{"compound": "graţianite (MnBi₂S₄)", "method": "r2SCAN50", "remark": "not the ground state", "theoretical max. energy gap near EF [eV]": 4.223, "theoretical occupied-unoccupied gap [eV]": 4.223, "maximum atom-resolved spin moment [μB]": 4.676}
{"compound": "Pb₄Cd₂SnTe₇", "space_group": "Cm, no. 8", "system": "neutral cadmium-on-lead antisite (Cd_Pb) (site 2 of 4), 42 atoms/cell", "method": "HISS", "theoretical max. energy gap near EF [eV]": 0.463, "theoretical occupied-unoccupied gap [eV]": 0.463}
{"compound": "cubic titanium disulfide", "method": "DFT-HSE06", "theoretical max. energy gap near EF [eV]": 0.252, "theoretical occupied-unoccupied gap [eV]": 0.252, "experiment": "TiS2 (C6 (CdI2 type), P-3m1): optical gap 0.7 eV (298 K, near-stoichiometric, slightly Ti-rich)"}
{"compound": "ZrS3", "space_group": "P21/m", "system": "Ti substituting for Zr, 1 in 8", "method": "HSEsol", "theoretical max. energy gap near EF [eV]": 1.794, "theoretical occupied-unoccupied gap [eV]": 1.794, "experiment": "undoped ZrS3 (P21/m): band gap 2.0 eV (roughly, at an unstated temperature)"}